Calculated properties

[SevenNet-l3i5+D3(BJ) (machine-learned potential)] Be2YN2Cl (space group P-6m2): E_f = -1.09 eV atom⁻¹
[PBE] Li₂ZrWO₆ (space group R3, #146), -1.5% biaxial strain in the (0001) plane: unit-cell parameter a = 5.145 Å, cell length c = 14.17 Å, D_calc = 5.905 g/cc, mean nearest-neighbour distance = 1.950 Å, distance from lithium to the closest atom in its first coordination shell = 1.984 Å, distance from lithium to the furthest atom in its first coordination sphere = 2.266 Å
[HSE06@PBE] InAlO₃ (space group R3m, #160), +0.8% uniaxial strain along [0001]: calculated band-gap energy = 3.61 eV
[PBE] zirconia (space group Pnma, #62): low-frequency dielectric constant = 8.3; vs measured: ZrO2 (phase not stated): static permittivity 25 (gate dielectric)
[SevenNet-0+D3(BJ) (machine-learned potential)] GeSi₃O₈ (space group P312, #149): mean atomic volume = 16.1 Å3/atom
[CHGNet 0.3.0 (machine-learned potential)] matlockite-type BaFI (space group P4/nmm, #129), -0.8% uniaxial strain along [100]: mean atomic volume = 30.7 Å3/atom; vs measured: unstrained BaFI (P4/nmm): volume 28.74 Å³/atom (diffraction)
[LDA] titanium nitride, +1% uniaxial strain along [001], other dimensions held: frequency of the lowest Γ-point optical mode (negative values denote imaginary frequencies) = 520.1 cm-1
[PBE] Sr₂TiNbO₆ (space group P4/mmm, #123): mean atomic volume = 12.9 Å3/atom